DFT results

evGW@r2SCAN predicts that SnSe2 (tin diselenide) in I-42d has a computed band gap of 2.97 eV. In the lab, SnSe2 (1T layered hexagonal (trigonal), P-3m1) shows a band gap of 1.0 eV (optical absorption).
rVV10 gives an ultrathin sheet of Mg2Ga2S5 (bilayer, 180° twist, S on top of S) a binding energy of the two layers of 0.205 J/m².
r²SCAN predicts that RbTlK2Cd2O4 in P4mm (superlattice, 1/1 stacking) has a mean electron effective mass of 1.10 m_e.
r²SCAN predicts that HfSnPb in C2/m (superlattice, 2/2 stacking) has a formation energy of -0.05 eV/atom.
PBEsol+DMFT gives Ni2TeS6 in P-31m a largest lasting moment of a d shell in the paramagnet of 0.181 μB, a largest instantaneous moment of a d shell of 1.128 μB and a mass enhancement of the quasiparticles of 1.236.
PET-MAD-S 1.6 (machine-learned potential) predicts that KNaTe in P4/nmm has a bulk modulus of 18 GPa.
GGA-PBEsol predicts that Co4Ni in Immm has a density of states within about 0.4 eV of the Fermi level of 1.136 states/eV per atom, a spin polarisation near the Fermi level of -61.53 % and a largest spin moment on one atom of 1.624 μB.
GGA-PBEsol gives NaSrHgBi in F-43m (remark: doubtful) a hole mass (harmonic mean over directions) of 0.259 m_e.